DFT results

In experiments on YN (Fm-3m), the density is 5.89 g/cm³ (X-ray density) and a = 4.894 Å (diffraction). According to PBEsol, rock-salt yttrium nitride in Fm-3m has a ρ_calc of 5.998 g cm⁻³, a mean nearest-neighbour distance of 2.424 angstrom, a unit-cell parameter a of 4.848 angstrom and a mean distance d_avg of the 6 nearest atoms from the Y site of 2.424 angstrom.
At the PBE level, PtAuCd2Ge2 in R-3m shows a ρ_calc of 9.847 g cm⁻³, a mean nearest-neighbour distance of 2.711 angstrom, a unit-cell parameter a of 4.358 angstrom, a unit-cell edge length c of 23.44 angstrom and a mean distance d_avg of the 7 nearest atoms from the Cd site of 2.928 angstrom.
According to PBEsol, Ga3NPAs in P3m1 has a ρ_calc of 5.087 g cm⁻³, a mean nearest-neighbour distance of 2.170 angstrom, a unit-cell parameter a of 3.688 angstrom, a unit-cell edge length c of 9.119 angstrom and an average distance from the Ga site to its first coordination shell of 2.241 angstrom.
In experiments on Zn (P63/mmc), the density is 7130 kg/m³, or 7.13 g/cm³ (293 K) and a = 2.665, c = 4.947 Å (hcp, 298 K). According to PBEsol, hcp zinc in P63/mmc has a ρ_calc of 7.643 g cm⁻³, a mean nearest-neighbour distance of 2.615 angstrom, a unit-cell parameter a of 2.615 angstrom, a unit-cell edge length c of 4.796 angstrom and a mean distance d_avg of the 6 nearest atoms from the Zn site of 2.615 angstrom.
According to PBEsol, Hf3Si4Ge7 in Cm has a ρ_calc of 7.396 g cm⁻³, a mean nearest-neighbour distance of 2.508 angstrom, a unit-cell parameter a of 12.37 angstrom, a unit cell dimension b of 3.737 angstrom, a unit-cell edge length c of 11.26 angstrom and an angle β between the conventional lattice vectors a and c of 94.12 degrees.
At the PBEsol level, copper nickel tin sulfide (Cu2NiSnS4) in Fmm2 shows a ρ_calc of 4.891 g cm⁻³, a mean nearest-neighbour distance of 2.233 angstrom, a unit-cell parameter a of 7.476 angstrom, a unit cell dimension b of 7.485 angstrom, a unit-cell edge length c of 10.50 angstrom and a mean distance d_avg of the 4 nearest atoms from the Ni site of 2.176 angstrom.
According to PBE, Cu6MgO4 in P63mc has a ρ_calc of 6.109 g cm⁻³, a mean nearest-neighbour distance of 1.997 angstrom, a unit-cell parameter a of 7.031 angstrom, a unit-cell edge length c of 5.962 angstrom and an average distance from the Cu site to its first coordination shell of 2.131 angstrom.
According to r2SCAN, In2AlSb3 in P3m1 has a ρ_calc of 5.185 g cm⁻³, a mean nearest-neighbour distance of 2.751 angstrom, a unit-cell parameter a of 4.545 angstrom, a unit-cell edge length c of 11.13 angstrom and a mean distance d_avg of the 4 nearest atoms from the Sb site of 2.784 angstrom.
According to PBEsol, Ge2ScSb3Se8 in C222 has a ρ_calc of 5.692 g cm⁻³, a mean nearest-neighbour distance of 2.735 angstrom, a unit-cell parameter a of 7.907 angstrom, a unit cell dimension b of 11.07 angstrom, a unit-cell edge length c of 7.916 angstrom and a mean distance d_avg of the 6 nearest atoms from the Sc site of 2.709 angstrom.
Measurements on SnF2 (P212121) find a = 4.989, b = 5.139, c = 8.478 Å (diffraction, on the paper's own axes). Measurements on SnF2 (monoclinic, C2/c) find a density of 4.87 g/cm³ (293 K). According to rev-vdW-DF2, orthorhombic stannous fluoride has a ρ_calc of 4.938 g cm⁻³, a mean nearest-neighbour distance of 2.139 angstrom, a unit cell dimension b of 5.373 angstrom, a unit-cell edge length c of 8.283 angstrom and a mean distance d_avg of the 2 nearest atoms from the Sn site of 2.141 angstrom.
Experimentally, ZnCo2Ge (Fm-3m) has a = 5.74 Å (MnCu2Al type). According to PBEsol, Heusler ZnCo2Ge has a ρ_calc of 9.378 g cm⁻³, a mean nearest-neighbour distance of 2.450 angstrom, a unit-cell parameter a of 5.659 angstrom and a mean distance d_avg of the 8 nearest atoms from the Zn site of 2.450 angstrom.
At the PBEsol level, InGe in P63/mmc shows a ρ_calc of 6.605 g cm⁻³, a mean nearest-neighbour distance of 2.875 angstrom, a unit-cell parameter a of 4.209 angstrom, a unit-cell edge length c of 6.142 angstrom and a mean distance d_avg of the 6 nearest atoms from the In site of 2.875 angstrom.